tetragonal RuIr in #123, strained +2.25% in shear between [001] and [110]
functional: MACE-MPA-0 (machine-learned potential)
remark: without LO-TO splitting
highest zone-center phonon frequency: 160 cm-1

orthorhombic GeSiO<sub>4</sub> in #20, -1% isotropic strain within the (010) plane
functional: PBEsol
remark: without LO-TO splitting
highest zone-center phonon frequency: 1086 cm-1

cubic boron nitride in #216
functional: AM05
remark: without LO-TO splitting
highest zone-center phonon frequency: 1081 cm-1
experiment: highest zone-centre phonon = 1055 cm⁻¹ (zinc blende, UV Raman)

anti-Ruddlesden-Popper Ca<sub>4</sub>Sb<sub>2</sub>O in #139, (001) in-plane biaxial strain of -3%, no out-of-plane cell relaxation
functional: PET-OMat-S (machine-learned potential)
remark: without LO-TO splitting
highest zone-center phonon frequency: 398 cm-1